Task: estimate the LDA result for L21 MnCo₂Al (under biaxial strain of +1.5% in the (001) plane).
Answer: theoretical band gap 0.00 eV

Q: What does PET-OMat-S+D3(BJ) (machine-learned potential) give for HfSnS₂Se₂ in P3̄m1?
A: The polycrystalline shear modulus in the Voigt-Reuss-Hill approximation is 19.62 GPa, the VRH-averaged elastic modulus E is 49.54 GPa, the second-order elastic constant C11 is 124.8 GPa, the second-order elastic constant C12 is 36.56 GPa, the second-order elastic constant C13 is 8.12 GPa and the second-order elastic constant C33 is 32.57 GPa.

Task: estimate the HSE result for LiCa₂AgCl₆ in R3 (under biaxial strain of -1% in the (0001) plane).
Answer: average electron effective mass 0.48 m0

Task: estimate the MACE-MPA-0 (machine-learned potential) result for L10 AuCu (under biaxial strain of -1.5% in the (100) plane).
Answer: volume per atom 15.0 Å3/atom
Experimentally, unstrained AuCu (P4/mmm) has a volume of 14.39 Å³/atom (diffraction).

Q: What does PBEsol+DMFT give for Mn₂Fe₃Co₂ in Cm (+5.4% [010]/[001] shear strain)?
A: The long-time d-shell moment in the paramagnet (maximum over sites) is 2.010 μB and the largest unscreened (instantaneous) d-shell local moment is 2.717 μB.

Q: What does MACE-MPA-0 (machine-learned potential) give for Mo3Hf2Ta3C8 in P2/m (remark: without LO-TO splitting)?
A: The maximum zone-center phonon frequency (no LO-TO splitting) is 661 cm^-1.

Q: What does MACE-MPA-0 (machine-learned potential) give for RbNaZnSe₂ in C2/c?
A: The E_f is -0.99 eV atom⁻¹.

Task: estimate the rVV10 result for C16H6Cl2N4 in P21/c.
Answer: direction-averaged hole mass mh (harmonic mean) 2.938 m0

Q: What does r2SCAN+D3(BJ) give for CaNa₂Se₂ in P3̄m1 (remark: doubtful: it includes the strain energy of another functional's geometry)?
A: The E_f is -1.66 eV atom⁻¹.

Task: estimate the r²SCAN result for Cd₄HgZnTe₆ in P3m1 (+2% [0001] uniaxial strain).
Answer: strain energy per atom 2.454 meV/atom and axial stress under uniaxial loading (tensile positive) 1.212 GPa

Task: estimate the PBEsol+U result for NaFeO₆I in P312 (P = 5 GPa).
Answer: total magnetic moment per atom 0.44 μ_B/atom

Task: estimate the GGA-PBEsol result for B1 CdO (at the lattice parameters of CaO).
Answer: bulk elastic modulus 119 GPa
In experiments on unstrained CdO (Fm-3m), the bulk modulus is 140 GPa.

Q: What does MACE-MPA-0 (machine-learned potential) give for Mo₂CrNbN₄ in P3̄m1?
A: The second-order elastic constant C44 is 152.4 GPa, the ν_VRH is 0.306, the polycrystalline longitudinal elastic wave velocity vl is 8.626 km s⁻¹, the transverse acoustic velocity vT in polycrystalline form is 4.561 km s⁻¹ and the θD^el is 707.4 K.

Task: estimate the r2SCAN+D3(BJ) result for AgReO₄ in I4₁cd.
Answer: volume per atom 16.3 Å3/atom
In experiments on AgReO4 (I41/a), the volume is 14.18 Å³/atom (297 K, diffraction).

Task: estimate the GGA-PBEsol result for HfTiCu in Cmmm.
Answer: a 4.281 Å, lattice parameter b 10.87 Å, c lattice constant 4.260 Å, theoretical density 9.711 g/cc and mean NN distance 2.736 Å

Task: estimate the sX-LDA result for CaPbAl₂O₅ in Cm.
Answer: theoretical band gap 2.91 eV

Q: What does PET-OMat-S (machine-learned potential) give for TlInMnSnI₆ in R3?
A: The lowest optical phonon frequency at Γ (imaginary shown as negative) is 29.55 cm^-1.

Q: What does revPBE0 give for Cu₂ZnZrSe₄ in Aem2?
A: The theoretical band gap is 1.15 eV.

Q: What does HSE06+D3(BJ) give for C₁₆H₆N₄O₄ in P2₁ (P = 1.5 GPa)?
A: The lowest optical phonon frequency at Γ (imaginary shown as negative) is 31.49 cm^-1.

Q: What does vdW-DF2 give for PtAuO₂ in P2/m?
A: The volume per atom is 16.0 Å3/atom.

Q: What does r²SCAN give for Ta₃B₂ in P4/mbm (+0.5% [100] uniaxial strain)?
A: The density of states N(E) averaged over approximately EF ± 0.2 eV is 0.240 states/eV per atom, the strain energy per atom is 0.478 meV/atom and the axial stress under uniaxial loading (tensile positive) is 2.472 GPa.

Q: What does r2SCAN+rVV10 give for MnCoNi₂ in Pmmm (under biaxial strain of -0.75% in the (001) plane)?
A: The density of states N(E) averaged over approximately EF ± 0.4 eV is 0.878 states/eV per atom and the maximum atom-resolved spin moment is 3.463 μB.

Task: estimate the LAK result for In₂GaAlP₄ in R3m (under biaxial strain of +0.8% in the (0001) plane).
Answer: theoretical band gap 1.62 eV
In experiments on unstrained Al0.25Ga0.25In0.5P (alloy, F-43m), the band gap is 2.25 eV (disordered alloy, at direct-indirect crossover composition).

Task: estimate the LDA result for Fe₂Rh₅Cu in I4/mmm (remark: doubtful: it includes the strain energy of another functional's geometry).
Answer: E_f 0.05 eV atom⁻¹

Task: estimate the LDA result for AuCu₂Al in P4/mmm.
Answer: E_f -0.25 eV atom⁻¹

Task: estimate the r²SCAN result for MoAlO₂ in R3̄m.
Answer: volume per atom 11.0 Å3/atom

Task: estimate the HISS result for In₆GaSb₇ in R3.
Answer: theoretical minimum direct band gap 0.764 eV and direction-averaged hole mass mh (harmonic mean) 0.087 m0

Task: estimate the HSE result for GdSCl in P4/nmm.
Answer: theoretical band gap 1.88 eV

Task: estimate the LDA result for β-InSe in P6₃/mmc (+2% [0001] uniaxial strain) (remark: without LO-TO splitting).
Answer: maximum zone-center phonon frequency (no LO-TO splitting) 236 cm^-1
In experiments on unstrained InSe (P63/mmc), the highest zone-centre phonon is 227 cm⁻¹ (micro-Raman at room temperature).

Task: estimate the PET-OMat-S (machine-learned potential) result for W₃Nb₃Pt₂ in Pmm2.
Answer: volume per atom 16.8 Å3/atom

Q: What does ωB97X give for H₂Ca₂O₃ in P3̄m1 (+0.8% [112̄0] uniaxial strain)?
A: The theoretical band gap is 10.35 eV.

Task: estimate the MACE-MPA-0 (machine-learned potential) result for In₄NP₂Sb in P3m1 (20% unlike-species pairs, P3m1 ordering).
Answer: volume per atom 25.9 Å3/atom